Calculations on Sr2Pd4SnSb3 in P-4m2 with r2SCAN meta-GGA yield a volume per atom of 23 A^3/atom.

Calculations on Ca3AgAl3Sn2 in P-62m with r2SCAN meta-GGA yield a volume per atom of 23 A^3/atom.

With r2SCAN meta-GGA, we obtain for YSc2Al2 in Cmcm a volume per atom of 22 A^3/atom.

With r2SCAN meta-GGA, we obtain for MoMn2P in Cmcm a volume per atom of 13 A^3/atom.

With r2SCAN meta-GGA, we obtain for SrAu2In6 in P4/mmm a volume per atom of 25 A^3/atom.

With r2SCAN meta-GGA, we obtain for CrSn2Se4 in Pbam a volume per atom of 26 A^3/atom.

With r2SCAN+rVV10, we obtain for Ca12P6N in R-3 a volume per atom of 27 A^3/atom.

With r2SCAN+rVV10, we obtain for C2H5O3Re in P21/c a volume per atom of 10 A^3/atom. As measured, C2H5O3Re (P21/c) has a volume of 11.16 Å³/atom (150 K, diffraction).

Calculations on EuB12H12 in P31c with r2SCAN meta-GGA yield a volume per atom of 10 A^3/atom.

With r2SCAN meta-GGA, we obtain for IrPdIn2 in Fm-3m a volume per atom of 17 A^3/atom.

Calculations on SrZnSi in P-6m2 with r2SCAN meta-GGA yield a volume per atom of 24 A^3/atom.

With r2SCAN meta-GGA, we obtain for SrMnN2 in P21/c a volume per atom of 14 A^3/atom.